First-principles data

Crystal, Space group, System, Method, Remark, Result, experiment
S4SnTi, P3m1, on the lattice of SnGeS4, r2SCAN+D3(BJ), -, electron band mass 0.88 m₀, -
ReSe4W, P-6m2, -, PBE+D3(BJ), -, total magnetic moment per atom 0.1 μB/atom, -
B2 AgMg, -, at 16 GPa, PBE, -, density of states N(E) averaged over approximately E_F ± 0.2 eV 0.263 states/eV per atom; Fermi-surface average of v_F 13.12 10⁵ m/s, -
MoSnTe4, P21/m, -, r2SCAN+rVV10, -, density of states N(E) averaged over approximately E_F ± 0.4 eV 0.556 states/eV per atom, -
cubic double perovskite BYNO, -, -, PBEsol, doubtful, electron band mass 0.66 m₀, -
AlGa2Sb3, I-4m2, -, PBEsol, -, average nearest-neighbor distance 2.653 Å; unit cell dimension a 4.340 Å; lattice parameter c 18.37 Å; mean Sb-site bond distance (CN = 4) 2.655 Å, -
rock-salt hafnium nitride, Fm-3m, -, PW91, -, mean atomic volume 12 Å³/atom, volume = 11.53 Å³/atom (diffraction)
InMo4Se8, F-43m, -, MACE-MPA-0 (machine-learned potential), -, min. optical phonon freq. at Γ (imag. as negative) 58.74 cm-1, -
Ta2NbN3, P3, -, SevenNet-0 (machine-learned potential), -, enthalpy of formation -1.0 eV per atom, -
Cu3Ni, Pmmm, -1.2% biaxial strain in the (001) plane, PBE, -, Fermi-surface average of v_F 4.969 10⁵ m/s; elastic strain energy 2.747 meV per atom; mean in-plane stress (negative in compression) -3.022 GPa, -
O9Sb2SrTa2, I4/mmm, at 4 GPa, PBEsol, -, mean atomic volume 12 Å³/atom, -
AlBP2, P-6m2, -, PBE+D3(BJ), -, ρ_calc 2.145 g/cm^3; average nearest-neighbor distance 2.094 Å; unit cell dimension a 3.626 Å; mean P-site bond distance (CN = 3) 2.094 Å, -